Computed values

We ran BLYP on Cu6BiSbTe8 [Amm2] (remark: doubtful: it includes the strain energy of another functional's geometry) and found that its enthalpy of formation is 0.07 eV/atom.

We ran BEEF-vdW on rhombohedral GaAlCaB₂O₇ [R3c, #161] (remark: doubtful: it includes the strain energy of another functional's geometry) and found that its energy of mixing ΔE_mix (reference states: CaAl₂B₂O₇ and CaGa₂B₂O₇, both in space group R-3c) is -1.014 meV/atom.

When a freestanding sheet of monoclinic VHf₃Se₆Te₂ [Pm, #6] (2 monolayers) is calculated with HSE06+D3(BJ), the calculated energy band gap is 0.00 eV.

When the Bi_Sn defect in orthorhombic strontium tin oxide [Pnma, #62] (1 in every 8 substituted) is calculated with DD-r2SCANH (remark: doubtful), the calculated largest energy gap near the Fermi level is 1.759 eV. Measurements on undoped SrSnO3 (Pnma) find a band gap of 4.1 eV.

We ran r2SCAN+SOC on the Au_Ag defect in hexagonal SrAg₂Al₃ intermetallic [P6/mmm, #191] (1 in every 12 substituted) and found that its near-Fermi-level density of states (DOS, window half-width ≈ 0.4 eV) is 0.262 states/eV per atom.

When tetragonal Ta₂Pd₉Au intermetallic [P4/mmm, #123] is calculated with rSCAN, the near-Fermi-level density of states (DOS, window half-width ≈ 0.4 eV) is 0.278 states/eV per atom.

We ran hybrid DFT (HSE06) on a film with its surfaces parallel to the (100) planes of Ba₂OHI (about 12 Å thick, orientation given in the ordered crystal's axes, with calcium in place of the outermost barium) and found that its ionization energy is 5.87 eV.

We ran r2SCAN+D3(BJ)-ATM+SOC on the neutral P_Pt defect (site 1 of 4) in tetragonal calcium hafnium platinum phosphide (Ca₂HfPt₇P₃) [I-4m2, #119] (26-site supercell, all Δμ = 0 relative to the elemental phases) (remark: doubtful: it includes the strain energy of another functional's geometry) and found that its formation enthalpy is 2.20 eV.

We ran optB88-vdW on the neutral Clᵢ defect in tetragonal WFeO₄Cl [P4/nmm, #129] (supercell size: 28 atoms) (remark: not the ground state) and found that its cell spin magnetic moment is 19 μB and its max. atomic spin moment ms is 3.920 μB.

When the (010) surface plane of orthorhombic lanthanum nickel silicide (La₃NiSi₃) [Imm2, #44] (film thickness 6.5 Å) is calculated with hybrid DFT (HSE06), the calculated energy band gap is 0.00 eV.

When the (110) surface of NbVMn2 [P4/mmm] (6.2 Å film) is calculated with DFT-PBEsol (remark: doubtful), the work function φ is 4.58 eV.

When the tetragonal RbO₄I(001) surface [I4₁/a, #88] (film thickness 12.9 Å) is calculated with DFT-PBEsol, the γ_surf is 0.14 J m-2.